| Formula | Space group | Theory | Remark | Cell volume per atom [A^3/atom] | lab value |
|---|---|---|---|---|---|
| ε-indium sulfide | - | optPBE-vdW | - | 23 | volume = 21.83 Å³/atom (diffraction) |
| SrRhF6 | R-3m | CHGNet 0.3.0 (machine-learned potential) | - | 14 | - |
| Si | C2/m | PET-MAD-S 1.6 (machine-learned potential) | - | 22 | Si (Fd-3m): volume = 20.02 Å³/atom (298 K, diffraction) |
| InAlSe2 | P-1 | r2SCAN meta-GGA | - | 28 | - |
| Ge3SeS2 | Ima2 | rev-vdW-DF2 | - | 22 | - |
| HfSb3 | Cmcm | r2SCAN meta-GGA | - | 25 | - |
| CoPd4Pt4 | Cm | PET-OMat-S (machine-learned potential) | - | 15 | - |
| Pd2Au2AgCu2 | C2/m | EAM (force field) | - | 15 | - |
| La2Au4Ag3 | Fmmm | MACE-MPA-0 (machine-learned potential) | - | 22 | - |
| Sc6P2As3Sb | C2/m | r2SCAN meta-GGA | - | 21 | - |
| CuAgIn2Sb2S8 | Imm2 | HSE06 hybrid DFT | - | 22 | - |
| UFe2Si2 | I4/mmm | r2SCAN meta-GGA | doubtful | 15 | - |
| Sc4IrCu2In | C2/m | r2SCAN meta-GGA | - | 18 | - |
| K3OBr | P4/mbm | DFT (PBEsol) | - | 28 | - |
| Rb2ScAlF4Cl4 | I4/mmm | r2SCAN meta-GGA | - | 21 | - |
| Zr4GaC | P4/mcc | MACE-MPA-0 (machine-learned potential) | - | 18 | - |